DFT results

Task: estimate the DFT (r2SCAN) result for HfInTi (P4/nmm).
Answer: average volume per atom 21.4 Å³/atom

Q: What does r2SCAN+rVV10 give for Zr3TiS8 (R-3m) (at 8 GPa)?
A: The average volume per atom is 19.5 Å³/atom.

In the lab, SrO (Fm-3m) shows a volume of 17.18 Å³/atom (diffraction).
Task: estimate the DFT (LDA) result for strontium monoxide (SrO) (P4/nmm).
Answer: average volume per atom 15.5 Å³/atom

Q: What does MS2 give for TaRu2Sb (P4/mmm)?
A: The average volume per atom is 15.9 Å³/atom.

Q: What does DFT (r2SCAN) give for Mg$_{2}$N$_{4}$SiSn (I$\bar{4}$2m) (under 5 GPa)?
A: The average volume per atom is 11.7 Å³/atom.

Task: estimate the DFT (PBEsol) result for Hf$_{2}$N$_{4}$TiZr (Pmm2).
Answer: average volume per atom 11.1 Å³/atom

Q: What does r2SCAN+rVV10 give for CBrN (Pmmn) (at 2 GPa)?
A: The average volume per atom is 18.5 Å³/atom.

Task: estimate the MS1 result for Al$_{2}$RhRu (Fm$\bar{3}$m).
Answer: average volume per atom 13.2 Å³/atom